Calculated properties

Q: What does r²SCAN give for In2O3 (Pbcn) (-0.75% uniaxial strain along [010])?
A: The calculated energy gap is 1.59 eV.
In experiments on unstrained In2O3 (cubic bixbyite, Ia-3), the band gap is 2.7 eV (single crystal, photoemission).

Q: What does r²SCAN give for Cd4SSe3 (Pmn21)?
A: The calculated energy gap is 1.22 eV.